Simulation summary

- PdNi3 [C2/m], (010) surface plane, 6.4 Å slab: PBEsol magnetic moment 0.62 μB per atom
- NbAu2 [P6/mmm], Cd_Nb, site fraction 1/9: OFR2 (remark: doubtful: it includes the strain energy of another functional's geometry) substitution energy 0.97 eV
- TiRh [Cmcm], (010) surface plane, 9.3 Å slab: LDA (VWN) (remark: doubtful: it includes the strain energy of another functional's geometry) surface energy 1.98 J/m²
- NaH2I [P21/m], sheet, 2 layers: LDA electron affinity 1.50 eV
- Mn2FeCo5B4 [Cm], V_Co⁰ (site 2 of 5), periodic cell with 36 atoms: PBEsol density of states within about 0.4 eV of the Fermi level 0.926 states/eV per atom, spin polarisation near the Fermi level -13.26 %, net spin moment of the cell 27.32 μB, largest spin moment on one atom 2.046 μB
- AgAlS2 [Pna21], (010) surface, 3.9 Å film: PBEsol computed band gap 2.90 eV; vs experiment: bulk AgAlS2 (I-42d): band gap = 3.13 eV (single crystal, room-temperature gap)
- RuRh2Pt [I-4m2]: r2SCAN+SOC formation energy 0.00 eV per atom
- Cr2Pd6Ni [Fmmm], (010) surface plane, 11.1 Å slab: PBEsol (remark: not the ground state) magnetic moment 0.56 μB per atom